First-principles data

DFT-r2SCAN run on ZrSn3O8 [Pmn21, #31] finished: largest principal value of the r2SCAN BTE lattice thermal conductivity tensor at 300 K = 33.88 W m-1 K-1, r2SCAN lattice thermal conductivity to linear CTE ratio κL/α at 300 K = 7.63 MW/m
DFT-r2SCAN run on LiAgCdSnSe2S2 [C2, #5], temperature: 300 finished: largest principal value of the r2SCAN BTE lattice thermal conductivity tensor at 300 K = 1.91 W m-1 K-1, isotopically pure average lattice thermal conductivity at 300 K (r2SCAN, BTE) = 1.71 W m-1 K-1, four-phonon contribution to the total scattering rate of heat-carrying phonons at 300 K (r2SCAN) = 23 %, cutoff MFP giving half of the total lattice thermal conductivity at 300 K by the BTE with the r2SCAN meta-GGA = 63.0 nm, a-axis lattice thermal conductivity at 300 K (r2SCAN, phonon BTE) = 1.62 W m-1 K-1, phonon thermal conductivity along b at 300 K from r²SCAN Boltzmann transport calculations = 1.63 W m-1 K-1
DFT-r2SCAN run on Gd3PS3 [Pm-3m, #221], temperature: 300 (remark: without scattering by spins) finished: largest principal value of the r2SCAN BTE lattice thermal conductivity tensor at 300 K = 6.03 W m-1 K-1, isotopically pure average lattice thermal conductivity at 300 K (r2SCAN, BTE) = 6.08 W m-1 K-1, a-axis lattice thermal conductivity at 300 K (r2SCAN, phonon BTE) = 6.03 W m-1 K-1, phonon thermal conductivity along b at 300 K from r²SCAN Boltzmann transport calculations = 6.03 W m-1 K-1, κL,c(300 K) from DFT (r2SCAN) + phonon BTE = 6.03 W m-1 K-1
r2SCAN+rVV10 run on Hg2SiTe4 [I-4], temperature: 300 finished: largest principal value of the r2SCAN BTE lattice thermal conductivity tensor at 300 K = 1.32 W m-1 K-1, isotopically pure average lattice thermal conductivity at 300 K (r2SCAN, BTE) = 1.17 W m-1 K-1, four-phonon contribution to the total scattering rate of heat-carrying phonons at 300 K (BTE, r2SCAN) = 16.7 %, cutoff MFP giving half of the total lattice thermal conductivity at 300 K by the BTE with the r2SCAN meta-GGA = 87.9 nm, a-axis lattice thermal conductivity at 300 K (r2SCAN, phonon BTE) = 1.32 W m-1 K-1, phonon thermal conductivity along b at 300 K from r²SCAN Boltzmann transport calculations = 1.32 W m-1 K-1
DFT-r2SCAN run on Be7SiN6 [P-4m2, #115], temperature: 300 finished: largest principal value of the r2SCAN BTE lattice thermal conductivity tensor at 300 K = 36.41 W m-1 K-1, isotopically pure average lattice thermal conductivity at 300 K (r2SCAN, BTE) = 28.65 W m-1 K-1, four-phonon contribution to the total scattering rate of heat-carrying phonons at 300 K (BTE, r2SCAN) = 8.6 %, cutoff MFP giving half of the total lattice thermal conductivity at 300 K by the BTE with the r2SCAN meta-GGA = 21.1 nm, a-axis lattice thermal conductivity at 300 K (r2SCAN, phonon BTE) = 36.41 W m-1 K-1, phonon thermal conductivity along b at 300 K from r²SCAN Boltzmann transport calculations = 36.41 W m-1 K-1
DFT-r2SCAN run on HgZn3O4 [Pmn21, #31] finished: largest principal value of the r2SCAN BTE lattice thermal conductivity tensor at 300 K = 5.41 W m-1 K-1
DFT-r2SCAN run on ScAlO3 [P63cm, #185], temperature: 300, grain: 20 finished: largest principal value of the r2SCAN BTE lattice thermal conductivity tensor at 300 K = 18.11 W m-1 K-1, isotopically pure average lattice thermal conductivity at 300 K (r2SCAN, BTE) = 17.46 W m-1 K-1, four-phonon contribution to the total scattering rate of heat-carrying phonons at 300 K (BTE, r2SCAN) = 4.0 %, cutoff MFP giving half of the total lattice thermal conductivity at 300 K by the BTE with the r2SCAN meta-GGA = 61.0 nm, a-axis lattice thermal conductivity at 300 K (r2SCAN, phonon BTE) = 17.10 W m-1 K-1, phonon thermal conductivity along b at 300 K from r²SCAN Boltzmann transport calculations = 17.10 W m-1 K-1
r2SCAN+rVV10 run on PbSnGe2Te4 [R3m, #160], temperature: 300 finished: largest principal value of the r2SCAN BTE lattice thermal conductivity tensor at 300 K = 1.16 W m-1 K-1, isotopically pure average lattice thermal conductivity at 300 K (r2SCAN, BTE) = 1.04 W m-1 K-1, four-phonon contribution to the total scattering rate of heat-carrying phonons at 300 K (BTE, r2SCAN) = 16.1 %, cutoff MFP giving half of the total lattice thermal conductivity at 300 K by the BTE with the r2SCAN meta-GGA = 4.8 nm, a-axis lattice thermal conductivity at 300 K (r2SCAN, phonon BTE) = 1.16 W m-1 K-1, phonon thermal conductivity along b at 300 K from r²SCAN Boltzmann transport calculations = 1.16 W m-1 K-1
DFT-r2SCAN run on CdSbAs [Pna21, #33], temperature: 300 finished: largest principal value of the r2SCAN BTE lattice thermal conductivity tensor at 300 K = 3.64 W m-1 K-1, isotopically pure average lattice thermal conductivity at 300 K (r2SCAN, BTE) = 3.37 W m-1 K-1, four-phonon contribution to the total scattering rate of heat-carrying phonons at 300 K (BTE, r2SCAN) = 11.3 %, cutoff MFP giving half of the total lattice thermal conductivity at 300 K by the BTE with the r2SCAN meta-GGA = 171.5 nm, a-axis lattice thermal conductivity at 300 K (r2SCAN, phonon BTE) = 3.28 W m-1 K-1, phonon thermal conductivity along b at 300 K from r²SCAN Boltzmann transport calculations = 3.13 W m-1 K-1
DFT-r2SCAN run on scheelite-type HfGeO4, temperature: 300 finished: largest principal value of the r2SCAN BTE lattice thermal conductivity tensor at 300 K = 13.77 W m-1 K-1, isotopically pure average lattice thermal conductivity at 300 K (r2SCAN, BTE) = 12.51 W m-1 K-1, four-phonon contribution to the total scattering rate of heat-carrying phonons at 300 K (BTE, r2SCAN) = 2.0 %, cutoff MFP giving half of the total lattice thermal conductivity at 300 K by the BTE with the r2SCAN meta-GGA = 57.3 nm, a-axis lattice thermal conductivity at 300 K (r2SCAN, phonon BTE) = 13.77 W m-1 K-1, phonon thermal conductivity along b at 300 K from r²SCAN Boltzmann transport calculations = 13.77 W m-1 K-1
DFT-r2SCAN run on AlAsO4 [I-4, #82] finished: largest principal value of the r2SCAN BTE lattice thermal conductivity tensor at 300 K = 8.55 W m-1 K-1
DFT-r2SCAN run on K2SeS4 [C2/c, #15], temperature: 300 finished: largest principal value of the r2SCAN BTE lattice thermal conductivity tensor at 300 K = 0.84 W m-1 K-1, isotopically pure average lattice thermal conductivity at 300 K (r2SCAN, BTE) = 0.65 W m-1 K-1, four-phonon contribution to the total scattering rate of heat-carrying phonons at 300 K (BTE, r2SCAN) = 20.5 %, cutoff MFP giving half of the total lattice thermal conductivity at 300 K by the BTE with the r2SCAN meta-GGA = 5.9 nm, a-axis lattice thermal conductivity at 300 K (r2SCAN, phonon BTE) = 0.82 W m-1 K-1, phonon thermal conductivity along b at 300 K from r²SCAN Boltzmann transport calculations = 0.57 W m-1 K-1
DFT-r2SCAN run on K5Na2LiSi8 [Pbca, #61] finished: largest principal value of the r2SCAN BTE lattice thermal conductivity tensor at 300 K = 0.49 W m-1 K-1
DFT-r2SCAN run on Bi3InTa4O16 [P1, #1] finished: largest principal value of the r2SCAN BTE lattice thermal conductivity tensor at 300 K = 1.87 W m-1 K-1
DFT-r2SCAN run on lime (CaO), temperature: 300 finished: largest principal value of the r2SCAN BTE lattice thermal conductivity tensor at 300 K = 28.24 W m-1 K-1, isotopically pure average lattice thermal conductivity at 300 K (r2SCAN, BTE) = 29.46 W m-1 K-1, four-phonon contribution to the total scattering rate of heat-carrying phonons at 300 K (BTE, r2SCAN) = 10.0 %, cutoff MFP giving half of the total lattice thermal conductivity at 300 K by the BTE with the r2SCAN meta-GGA = 33.4 nm, a-axis lattice thermal conductivity at 300 K (r2SCAN, phonon BTE) = 28.24 W m-1 K-1, phonon thermal conductivity along b at 300 K from r²SCAN Boltzmann transport calculations = 28.24 W m-1 K-1 [expt.: thermal conductivity 13.9 W/(m K) (ceramic, pore-free)]
DFT-r2SCAN run on BeAlSiO3N [P63/m, #176] finished: largest principal value of the r2SCAN BTE lattice thermal conductivity tensor at 300 K = 97.97 W m-1 K-1
DFT-r2SCAN run on Lu2SnS5 [Imm2, #44], temperature: 300 finished: largest principal value of the r2SCAN BTE lattice thermal conductivity tensor at 300 K = 7.94 W m-1 K-1, isotopically pure average lattice thermal conductivity at 300 K (r2SCAN, BTE) = 4.86 W m-1 K-1, four-phonon contribution to the total scattering rate of heat-carrying phonons at 300 K (BTE, r2SCAN) = 14.6 %, cutoff MFP giving half of the total lattice thermal conductivity at 300 K by the BTE with the r2SCAN meta-GGA = 40.3 nm, a-axis lattice thermal conductivity at 300 K (r2SCAN, phonon BTE) = 7.94 W m-1 K-1, phonon thermal conductivity along b at 300 K from r²SCAN Boltzmann transport calculations = 2.31 W m-1 K-1
DFT-r2SCAN run on Cd4GeTeS5 [Cc, #9], temperature: 300 finished: largest principal value of the r2SCAN BTE lattice thermal conductivity tensor at 300 K = 1.89 W m-1 K-1, isotopically pure average lattice thermal conductivity at 300 K (r2SCAN, BTE) = 1.69 W m-1 K-1, four-phonon contribution to the total scattering rate of heat-carrying phonons at 300 K (BTE, r2SCAN) = 16.4 %, cutoff MFP giving half of the total lattice thermal conductivity at 300 K by the BTE with the r2SCAN meta-GGA = 153.3 nm, a-axis lattice thermal conductivity at 300 K (r2SCAN, phonon BTE) = 1.86 W m-1 K-1, phonon thermal conductivity along b at 300 K from r²SCAN Boltzmann transport calculations = 1.48 W m-1 K-1
DFT-r2SCAN run on reidite (ZrSiO4) [I41/a, #88] finished: largest principal value of the r2SCAN BTE lattice thermal conductivity tensor at 300 K = 18.24 W m-1 K-1
r2SCAN+rVV10 run on pyrite-type CdSe2, temperature: 300 finished: largest principal value of the r2SCAN BTE lattice thermal conductivity tensor at 300 K = 1.69 W m-1 K-1, isotopically pure average lattice thermal conductivity at 300 K (r2SCAN, BTE) = 1.70 W m-1 K-1, four-phonon contribution to the total scattering rate of heat-carrying phonons at 300 K (BTE, r2SCAN) = 11.9 %, cutoff MFP giving half of the total lattice thermal conductivity at 300 K by the BTE with the r2SCAN meta-GGA = 25.8 nm, a-axis lattice thermal conductivity at 300 K (r2SCAN, phonon BTE) = 1.69 W m-1 K-1, phonon thermal conductivity along b at 300 K from r²SCAN Boltzmann transport calculations = 1.69 W m-1 K-1
r2SCAN+rVV10 run on MgSb2 [I4122], temperature: 300 finished: largest principal value of the r2SCAN BTE lattice thermal conductivity tensor at 300 K = 4.24 W m-1 K-1, isotopically pure average lattice thermal conductivity at 300 K (r2SCAN, BTE) = 3.51 W m-1 K-1, four-phonon contribution to the total scattering rate of heat-carrying phonons at 300 K (BTE, r2SCAN) = 11.3 %, cutoff MFP giving half of the total lattice thermal conductivity at 300 K by the BTE with the r2SCAN meta-GGA = 52.7 nm, a-axis lattice thermal conductivity at 300 K (r2SCAN, phonon BTE) = 3.09 W m-1 K-1, phonon thermal conductivity along b at 300 K from r²SCAN Boltzmann transport calculations = 3.09 W m-1 K-1
DFT-r2SCAN run on CuInSeS [Pmm2, #25], temperature: 300 finished: largest principal value of the r2SCAN BTE lattice thermal conductivity tensor at 300 K = 9.31 W m-1 K-1, isotopically pure average lattice thermal conductivity at 300 K (r2SCAN, BTE) = 8.21 W m-1 K-1, four-phonon contribution to the total scattering rate of heat-carrying phonons at 300 K (r2SCAN) = 23 %, cutoff MFP giving half of the total lattice thermal conductivity at 300 K by the BTE with the r2SCAN meta-GGA = 253.9 nm, a-axis lattice thermal conductivity at 300 K (r2SCAN, phonon BTE) = 9.31 W m-1 K-1, phonon thermal conductivity along b at 300 K from r²SCAN Boltzmann transport calculations = 8.40 W m-1 K-1
DFT-r2SCAN run on CsMgAlP2 [Cccm], temperature: 300 finished: largest principal value of the r2SCAN BTE lattice thermal conductivity tensor at 300 K = 6.71 W m-1 K-1, isotopically pure average lattice thermal conductivity at 300 K (r2SCAN, BTE) = 4.58 W m-1 K-1, four-phonon contribution to the total scattering rate of heat-carrying phonons at 300 K (BTE, r2SCAN) = 13.9 %, cutoff MFP giving half of the total lattice thermal conductivity at 300 K by the BTE with the r2SCAN meta-GGA = 10.9 nm, a-axis lattice thermal conductivity at 300 K (r2SCAN, phonon BTE) = 1.22 W m-1 K-1, phonon thermal conductivity along b at 300 K from r²SCAN Boltzmann transport calculations = 5.52 W m-1 K-1
r2SCAN+rVV10 run on BiCuS2 [Pnma], temperature: 300 finished: largest principal value of the r2SCAN BTE lattice thermal conductivity tensor at 300 K = 4.39 W m-1 K-1, isotopically pure average lattice thermal conductivity at 300 K (r2SCAN, BTE) = 3.10 W m-1 K-1, four-phonon contribution to the total scattering rate of heat-carrying phonons at 300 K (BTE, r2SCAN) = 15.4 %, cutoff MFP giving half of the total lattice thermal conductivity at 300 K by the BTE with the r2SCAN meta-GGA = 73.1 nm, a-axis lattice thermal conductivity at 300 K (r2SCAN, phonon BTE) = 3.07 W m-1 K-1, phonon thermal conductivity along b at 300 K from r²SCAN Boltzmann transport calculations = 4.39 W m-1 K-1 [expt.: thermal conductivity 0.5 W/(m K) (300 K)]
DFT-r2SCAN run on orthorhombic antiperovskite Ca3SiO [Pnma, #62] finished: largest principal value of the r2SCAN BTE lattice thermal conductivity tensor at 300 K = 3.62 W m-1 K-1
DFT-r2SCAN run on Sc2HfO5 [Cmcm, #63], temperature: 300 finished: largest principal value of the r2SCAN BTE lattice thermal conductivity tensor at 300 K = 13.65 W m-1 K-1, isotopically pure average lattice thermal conductivity at 300 K (r2SCAN, BTE) = 12.14 W m-1 K-1, four-phonon contribution to the total scattering rate of heat-carrying phonons at 300 K (BTE, r2SCAN) = 5.1 %, cutoff MFP giving half of the total lattice thermal conductivity at 300 K by the BTE with the r2SCAN meta-GGA = 85.4 nm, a-axis lattice thermal conductivity at 300 K (r2SCAN, phonon BTE) = 13.64 W m-1 K-1, phonon thermal conductivity along b at 300 K from r²SCAN Boltzmann transport calculations = 9.05 W m-1 K-1
r2SCAN+rVV10 run on CdP [Pbca, #61], temperature: 300 finished: largest principal value of the r2SCAN BTE lattice thermal conductivity tensor at 300 K = 2.55 W m-1 K-1, isotopically pure average lattice thermal conductivity at 300 K (r2SCAN, BTE) = 2.31 W m-1 K-1, four-phonon contribution to the total scattering rate of heat-carrying phonons at 300 K (BTE, r2SCAN) = 16.1 %, cutoff MFP giving half of the total lattice thermal conductivity at 300 K by the BTE with the r2SCAN meta-GGA = 49.6 nm, a-axis lattice thermal conductivity at 300 K (r2SCAN, phonon BTE) = 2.01 W m-1 K-1, phonon thermal conductivity along b at 300 K from r²SCAN Boltzmann transport calculations = 2.30 W m-1 K-1
DFT-r2SCAN run on Cu2WO4 [P-1, #2] finished: largest principal value of the r2SCAN BTE lattice thermal conductivity tensor at 300 K = 1.67 W m-1 K-1, isotopically pure average lattice thermal conductivity at 300 K (r2SCAN, BTE) = 1.20 W m-1 K-1, four-phonon contribution to the total scattering rate of heat-carrying phonons at 300 K (BTE, r2SCAN) = 18.2 %, cutoff MFP giving half of the total lattice thermal conductivity at 300 K by the BTE with the r2SCAN meta-GGA = 8.1 nm, a-axis lattice thermal conductivity at 300 K (r2SCAN, phonon BTE) = 1.57 W m-1 K-1, phonon thermal conductivity along b at 300 K from r²SCAN Boltzmann transport calculations = 0.93 W m-1 K-1
DFT-r2SCAN run on MgZnSiO4 [Pnma, #62], temperature: 300 finished: largest principal value of the r2SCAN BTE lattice thermal conductivity tensor at 300 K = 5.44 W m-1 K-1, isotopically pure average lattice thermal conductivity at 300 K (r2SCAN, BTE) = 4.35 W m-1 K-1, four-phonon contribution to the total scattering rate of heat-carrying phonons at 300 K (BTE, r2SCAN) = 11.0 %, cutoff MFP giving half of the total lattice thermal conductivity at 300 K by the BTE with the r2SCAN meta-GGA = 25.0 nm, a-axis lattice thermal conductivity at 300 K (r2SCAN, phonon BTE) = 2.71 W m-1 K-1, phonon thermal conductivity along b at 300 K from r²SCAN Boltzmann transport calculations = 4.60 W m-1 K-1
DFT-r2SCAN run on ZnGaAlHfN4 [I-4, #82], temperature: 300 finished: largest principal value of the r2SCAN BTE lattice thermal conductivity tensor at 300 K = 31.92 W m-1 K-1, isotopically pure average lattice thermal conductivity at 300 K (r2SCAN, BTE) = 32.01 W m-1 K-1, four-phonon contribution to the total scattering rate of heat-carrying phonons at 300 K (BTE, r2SCAN) = 2.3 %, cutoff MFP giving half of the total lattice thermal conductivity at 300 K by the BTE with the r2SCAN meta-GGA = 191.8 nm, a-axis lattice thermal conductivity at 300 K (r2SCAN, phonon BTE) = 31.92 W m-1 K-1, phonon thermal conductivity along b at 300 K from r²SCAN Boltzmann transport calculations = 31.92 W m-1 K-1
DFT-r2SCAN run on LiAlO2 [P-4m2], temperature: 300, grain: 20 finished: largest principal value of the r2SCAN BTE lattice thermal conductivity tensor at 300 K = 105.90 W m-1 K-1, isotopically pure average lattice thermal conductivity at 300 K (r2SCAN, BTE) = 82.97 W m-1 K-1, four-phonon contribution to the total scattering rate of heat-carrying phonons at 300 K (BTE, r2SCAN) = 4.3 %, cutoff MFP giving half of the total lattice thermal conductivity at 300 K by the BTE with the r2SCAN meta-GGA = 57.4 nm, a-axis lattice thermal conductivity at 300 K (r2SCAN, phonon BTE) = 105.90 W m-1 K-1, phonon thermal conductivity along b at 300 K from r²SCAN Boltzmann transport calculations = 105.90 W m-1 K-1 [expt.: LiAlO2 (P41212): thermal conductivity 13.5 W/(m K) (300 K, experimental value quoted from Ortiz et al.)]
DFT-r2SCAN run on CdGa2SiP4 [I-4], temperature: 300 finished: largest principal value of the r2SCAN BTE lattice thermal conductivity tensor at 300 K = 21.45 W m-1 K-1, isotopically pure average lattice thermal conductivity at 300 K (r2SCAN, BTE) = 20.91 W m-1 K-1, four-phonon contribution to the total scattering rate of heat-carrying phonons at 300 K (BTE, r2SCAN) = 8.4 %, cutoff MFP giving half of the total lattice thermal conductivity at 300 K by the BTE with the r2SCAN meta-GGA = 506.1 nm, a-axis lattice thermal conductivity at 300 K (r2SCAN, phonon BTE) = 21.45 W m-1 K-1, phonon thermal conductivity along b at 300 K from r²SCAN Boltzmann transport calculations = 21.45 W m-1 K-1